Simulation summary

Q: What does r2SCAN give for the titanium tin oxide Ti3Sn7O20 [Cmmm]?
A: The distance to the next valence band is 0.06 eV.

Q: What does r2SCAN+rVV10 give for the francium gold sulfide FrAuS [Cmcm]?
A: The mean Bader charge (Fr) is 0.82 e, the mean Bader charge (Au) is -0.06 e and the mean Bader charge (S) is -0.75 e.

Task: estimate the HSE06 result for Ca2ClFeO3 [P4/nmm].
Answer: sizes of the largest moments within atomic spheres (Fe) 3.82 μB and sizes of the largest moments within atomic spheres (O) 0.18 μB
Measurements on Ca2ClFeO3 (P4/nmm) find an ordered moment of 3.89 μB (for Fe, 4 K, neutron powder diffraction).

Task: estimate the r2SCAN+rVV10 result for the cerium bromide CeBr4 [P2/c].
Answer: mean Bader basin volume (Ce) 19.0 Å³ and mean Bader basin volume (Br) 38.9 Å³